How well do first-principles methods describe RbDyO2 (R-3m)?

Lattice constant c: calculated: GGA-PBEsol 19.32 Å | measured: 19.4 Å (diffraction)
Lattice constant a: calculated: GGA-PBEsol 3.461 Å | measured: 3.48 Å (α-NaFeO2 type)
Volume: calculated: r²SCAN 17.06 Å³/atom; GGA-PBE 17.5 Å³/atom; PET-OMat-S (machine-learned potential) 17.51 Å³/atom; GGA-PBEsol 16.71 Å³/atom; SevenNet-0 (machine-learned potential) 17.51 Å³/atom | measured: 16.96 Å³/atom (diffraction)